According to PBE+D3, MgCd$_{4}$SSe$_{4}$ (Imm2, orthorhombic) has a calculated lowest direct bandgap of 1.103 eV.
According to HSE06, the (001) facet of alpha-lead fluoride (11.5 Å film) has a calculated lowest direct bandgap of 5.842 eV. In experiments on bulk PbF2 (cubic, Fm-3m), the band gap is 5.0 eV.
According to HSE06, the (10-10) facet of InAlO$_{3}$ (P6$_{3}$/mmc, hexagonal) (5.6 Å film) has a calculated lowest direct bandgap of 3.079 eV.
At the PBE level, the (100) facet of tetragonal lanthanum vanadate (7.5 Å film) shows a calculated lowest direct bandgap of 3.326 eV.
At the PBE+D4 level, diaspore (HAlO2) (Pnma) shows a calculated lowest direct bandgap of 5.573 eV.
At the PBE+D3(BJ) level, PtS$_{2}$ (platinum disulfide) (P-3m1, trigonal) (remark: doubtful: the gap is so narrow that the bands may be crossed or inverted) shows a calculated lowest direct bandgap of 0.684 eV.
According to HSE06, the (110) facet of zinc-blende mercury selenide (6.6 Å film) has a calculated lowest direct bandgap of 1.448 eV. Experiment gives bulk HgSe (F-43m) a band gap of 0.0 eV (zero-gap material).
At the SCAN level, the (11-20) facet of ordered Mg$_{0.5}$Zn$_{0.5}$O (P3m1, trigonal) (9.8 Å film) shows a calculated lowest direct bandgap of 2.531 eV. In the lab, Mg0.5Zn0.5O (alloy, P63mc) shows a band gap of 4.5 eV (film).
According to PBE, the (11-20) surface of CdZnTe2 (P3m1) (6.8 Å film) has a calculated lowest direct bandgap of 1.903 eV.
According to PBEsol, the (11-20) facet of ordered Sn$_{0.25}$Si$_{0.75}$C (P3m1, trigonal) (6.4 Å film) has a calculated lowest direct bandgap of 0.948 eV.
According to PBE, the (100) surface of Ag2IBr (P4/nmm) (4.3 Å film) has a calculated lowest direct bandgap of 1.967 eV.
According to HSE06@PBE, the (100) facet of Al$_{3}$P$_{2}$As (Imm2, orthorhombic) (5.8 Å film) has a calculated lowest direct bandgap of 1.216 eV.